Simulation summary

InAsS4 (space group #82) | PET-OMat-S (machine-learned potential) | bulk modulus B 13 GPa
SrAg3 (space group #166) | PET-OMat-S (machine-learned potential) | volume per atom 25.6 Å³/atom
Sr3Ta2O8 (space group R-3m), +2% uniaxial strain along [1-100] | MACE-MPA-0 (machine-learned potential) (remark: doubtful: the cells may differ in a second way, such as a distortion that only some of them made, so their differences needn't come from the stated change) | strain energy E_s -3.206 meV per atom | σ_uniaxial (tensile > 0) -0.157 GPa
ordered In0.5Al0.5P (space group #115), +1% axial strain in the [001] direction | GW (G₀W₀@PBE) | calculated bandgap 2.19 eV; vs measured: In0.5Al0.5P (zincblende random alloy, F-43m): smallest direct gap = 2.6 eV (film, low-temperature optical absorption)
Ta2Co2GeSi (space group #26) | r²SCAN+rVV10 | volume per atom 13.3 Å³/atom
SrNi2Ga2 (space group #70) | HSE (remark: without LO-TO splitting) | highest optical phonon frequency at Γ 265 cm^-1
Cu2RhBr6 (space group #148) | rVV10 (remark: without LO-TO splitting) | highest optical phonon frequency at Γ 234 cm^-1
Mg4Hg2S5Se (space group #156) | PET-OMat-S (machine-learned potential) | wavenumber of the lowest-lying optical phonon at the Brillouin zone centre (negative if imaginary) 17.91 cm^-1
YNi5Al2 (space group #139) | PBEsol+DMFT | calculated bandgap 0.00 eV
LaBi4ScO9 (space group #8) | GGA-PBEsol | ρ_calc 8.476 g/cm^3 | average nearest-neighbour interatomic distance 2.249 Å | lattice parameter along the a axis 14.54 Å | lattice parameter b 3.570 Å | cell length c 8.896 Å | lattice angle β of the conventional cell 98.94 degrees
CaRuO4 (space group #141) | r²SCANh | calculated direct band gap 2.187 eV | largest atomic spin magnetic moment 1.104 μB | median photon energy of the optical transitions 6.899 eV
Lu3CuSiSe7 (space group #173) | HSE | calculated direct band gap 2.524 eV
CrPt6Cu (space group #123), P4/mmm-type order, 33% pairs of dissimilar atoms | r²SCAN | calculated bandgap 0.00 eV
MgPb3Se4 (space group #215) | GGA-PBEsol | E_f -0.47 eV atom⁻¹
Cs2Zn2BiP (space group #187) | r²SCAN0 | calculated direct band gap 0.548 eV
Fe2Co2Al3Si (space group P4/mmm), P4/mmm order with 8% unlike pairs | N12 | calculated bandgap 0.00 eV
W4AlGeC2 (space group P-6m2) | HSE | wavenumber of the lowest-lying optical phonon at the Brillouin zone centre (negative if imaginary) 53.03 cm^-1
PdPtBi2O8 (space group #10), (100) in-plane biaxial strain of +1% | rMS-RPBEl | near-Fermi-level density of states (DOS, window half-width ≈ 0.4 eV) 0.349 states/eV per atom
half-Heusler TiPtGe (space group F-43m), +1.2% shear strain between [001] and [110] | SCAN+rVV10 | directionally averaged hole effective mass (harmonic mean) 0.624 m0 | strain energy E_s 0.549 meV per atom | τ 0.972 GPa
TiCoGe (space group #186) | WC (remark: doubtful: it includes the strain energy of another functional's geometry) | E − E(P-62m) 32.39 meV per atom
C5H13N3O3 (space group #2), (001) in-plane biaxial strain of +1% | r²SCAN+D3(BJ) | lattice parameter along the a axis 6.480 Å | lattice parameter b 6.745 Å | cell length c 10.30 Å | ρ_calc 1.279 g/cm^3 | average nearest-neighbour interatomic distance 1.109 Å | shortest C–X distance (X in the first shell) 1.089 Å; vs measured: C5H13N3O3 (P-1): a = 6.439, b = 6.765, c = 10.527 Å (single crystal, 120 K, single-crystal X-ray diffraction, on the paper's own axes)
Hg3CdSe2Te2 (space group #160) | BEEF-vdW | volume per atom 34.8 Å³/atom
CuAuSn (space group #139) | LDA (remark: doubtful: it includes the strain energy of another functional's geometry) | E_f -0.06 eV atom⁻¹
La2Ni4GaAl3 (space group #115), fixed La2Pt4GaAl3 cell | GGA-PBEsol | average nearest-neighbour interatomic distance 2.655 Å | avg. 1NN shell distance (Ni site) 2.510 Å
B3 BeS, (111) in-plane biaxial strain of +1.5% | r²SCAN | directionally averaged hole effective mass (harmonic mean) 0.489 m0 | strain energy E_s 4.510 meV per atom | average of the two in-plane principal stresses (tension taken as positive) 3.357 GPa
α-cristobalite GeO2, -1.6% axial strain in the [110] direction | GGA-PBEsol (remark: doubtful) | directionally averaged hole effective mass (harmonic mean) 2.701 m0
NbTeSe (space group #164) | rVV10 | E_f -0.55 eV atom⁻¹
Au2SnS2Se (space group Cmc21) | LDA | m_e* 0.27 m0
Cs2SnBrCl3I2 (space group #8) | LDA (remark: doubtful: it includes the strain energy of another functional's geometry) | ΔE relative to the Fmm2 configuration 5.927 meV per atom
Mg4CuGa (space group I422), at 4 GPa | r²SCAN | lattice parameter along the a axis 6.446 Å | cell length c 5.104 Å | ρ_calc 3.609 g/cm^3 | average nearest-neighbour interatomic distance 2.671 Å | shortest Ga–X distance (X in the first shell) 2.552 Å | longest center-to-vertex distance in the Ga coordination polyhedron 2.731 Å
AlB2-type CrB2 (space group P6/mmm), +3% biaxial strain in the (0001) plane, other dimensions held | r²SCAN (remark: doubtful) | strain energy E_s 30.14 meV per atom | average of the two in-plane principal stresses (tension taken as positive) 19.54 GPa
ordered Sb2S1.5Se1.5, free-standing 2D crystal, biaxially strained in plane by +1% | HSE06@PBE (remark: doubtful) | electron affinity 4.33 eV